{"compound": "Mn1 Si1 Y1", "space_group": "P4/nmm", "method": "HSE06", "remark": "doubtful; without LO-TO splitting", "highest zone-center phonon frequency [cm-1]": 279}
{"compound": "YCuHfS4", "space_group": "Imma", "method": "PET-OMAD-S (machine-learned potential)", "remark": "without LO-TO splitting", "highest zone-center phonon frequency [cm-1]": 352}
{"compound": "wurtzite CdTe", "space_group": "P63mc", "experiment": "CdTe (F-43m): highest zone-centre phonon = 141 cm⁻¹ (Raman scattering)", "method": "Stillinger-Weber (force field)", "remark": "without LO-TO splitting", "highest zone-center phonon frequency [cm-1]": 170}
{"compound": "Ba2 La1 O6 Ru1", "space_group": "R3̄", "system": "uniaxial strain ∥ [112̄0]: +2%, transverse dimensions constant", "method": "PET-OMat-S (machine-learned potential)", "remark": "not the ground state; without LO-TO splitting", "highest zone-center phonon frequency [cm-1]": 684}
{"compound": "I3 P1 Zn3", "space_group": "Pm", "method": "r²SCAN", "remark": "without LO-TO splitting", "highest zone-center phonon frequency [cm-1]": 380}
{"compound": "Br2 Ca4 P1 Sb1", "space_group": "P2/m", "method": "PET-OMAD-S (machine-learned potential)", "remark": "without LO-TO splitting", "highest zone-center phonon frequency [cm-1]": 254}
{"compound": "Fe2 Rh1", "space_group": "Fd3̄m", "method": "HSE06", "remark": "without LO-TO splitting", "highest zone-center phonon frequency [cm-1]": 452}
{"compound": "Ba2Al7Si", "space_group": "P-4m2", "method": "PET-OMat-S (machine-learned potential)", "remark": "without LO-TO splitting", "highest zone-center phonon frequency [cm-1]": 333}
{"compound": "Li2PtH6", "space_group": "Fm-3m", "system": "+1.2% biaxial strain in the (001) plane", "method": "r²SCAN", "remark": "without LO-TO splitting", "highest zone-center phonon frequency [cm-1]": 2208}
{"compound": "Ba3 Ge2 S8 Sr1", "space_group": "Pm", "method": "r²SCAN", "remark": "without LO-TO splitting", "highest zone-center phonon frequency [cm-1]": 410}
{"compound": "Hf1 Mo1 Ti2", "space_group": "Immm", "system": "with the lattice vectors of HfTi₂Cr", "method": "r²SCAN", "remark": "without LO-TO splitting", "highest zone-center phonon frequency [cm-1]": 259}
{"compound": "Heusler TaCo₂Al", "method": "HSE06", "remark": "without LO-TO splitting", "highest zone-center phonon frequency [cm-1]": 317}
{"compound": "Mg2SrWO6", "space_group": "C2/m", "system": "on the lattice of Cd2SrWO6", "method": "r²SCAN", "remark": "without LO-TO splitting", "highest zone-center phonon frequency [cm-1]": 782}
{"compound": "silver(II) fluoride (AgF₂)", "space_group": "P2₁/c", "system": "(001) biaxial strain, ε = +1%", "method": "r²SCAN", "remark": "without LO-TO splitting", "highest zone-center phonon frequency [cm-1]": 478}
{"compound": "Fr1 Se2 Y1", "space_group": "R3̄m", "system": "ε_[112̄0] = -0.8%, uniaxial", "method": "PBEsol", "remark": "without LO-TO splitting", "highest zone-center phonon frequency [cm-1]": 202}
{"compound": "Pb3 S1 Se3 Sn1", "space_group": "Cm", "method": "PET-MAD-S 1.6 (machine-learned potential)", "remark": "without LO-TO splitting", "highest zone-center phonon frequency [cm-1]": 183}